Simulation summary

Compound; Space group; System; Method; Remark; Result; expt.
BaCdFP; P4/nmm; (100) facet, 10.9 Å thin film; r²SCAN+D3(BJ); -; CBM depth below vacuum 2.53 eV; -
α-magnesium chloride; -; 2D slab, 1-layer; GLLB-SC; -; electron band mass 0.42 m_e; -
Te (tellurium); Cmmm; (100) facet, 6.8 Å thin film; DFT (PBEsol); -; "average nearest-neighbor distance 3.036 Å; separation of the film's two opposite outermost atomic planes 4.122 Å; separation of the closest pair of atoms 3.036 Å"; -
Al5As4P; I-4m2; (100) facet, 8.0 Å thin film; DFT (LDA); -; E_vac − E_VBM 5.46 eV; -
Hg2SSe; P-4m2; neutral vacancy on the mercury sublattice, simulation box of 32 atoms; DFT (LDA); -; calculated electronic gap between occupied and empty levels 0.000 eV; -
ilmenite-type potassium metaantimonate; -; -; DFT (r2SCAN); -; "calculated density 4.506 g/cm³; average nearest-neighbor distance 2.118 Å; lattice parameter along the a axis 5.397 Å; c 18.31 Å; mean bond length at the K site for 6-fold coordination 2.734 Å"; a = 5.361, c = 18.211 Å (diffraction)
Ge3Sn; P3m1; antimony-on-tin substitution, dopant: Sb, 11.1%; DFT (PBEsol); doubtful; average DOS within approximately ±0.4 eV of the Fermi level 0.163 states/eV per atom; -
NbO8Si2Y; I-4; nitrogen-on-oxygen substitution (site 1 of 2), site fraction 1/16; SevenNet-0 (machine-learned potential); -; substitutional energy 4.43 eV; -
Cd2Se3TeZn2; Fmm2; -; MACE-MPA-0+D3(BJ) (machine-learned potential); -; "transverse elastic wave velocity in the polycrystal 1.746 km s⁻¹; θD^el 194.7 K"; -
BeCSiTe; R3m; 2D slab, N = 4 layers; PBE+D3(BJ); -; cleavage energy 0.66 J m⁻²; -
GeMn2Si; P21; -; DFT (PBE); doubtful: it includes the strain energy of another functional's geometry; heat of formation -0.22 eV per atom; -
PtS2Se2Zr; P3m1; bromine-on-sulfur substitution (next to 3 Zr), site fraction 1/8; DFT (LDA); doubtful: it includes the strain energy of another functional's geometry; substitutional energy -0.08 eV; -
KFeCl4 (potassium tetrachloroferrate(III)); P21/c; -; DFT (r2SCAN); -; "lattice parameter along the a axis 7.306 Å; lattice constant b 9.903 Å; c 12.14 Å"; -
AlBN2; R3m; (11-20) facet, 4.3 Å thin film; HSE06@PBE; -; CBM depth below vacuum 3.31 eV; -
As2CaGaLi; P3m1; (11-20) facet, 8.3 Å thin film; DFT (LDA); doubtful: it includes the strain energy of another functional's geometry; specific surface energy 0.77 J m⁻²; -
AlGaO3; R3c; -; DFT (LDA); -; volume per atom 8.9 Å³/atom; -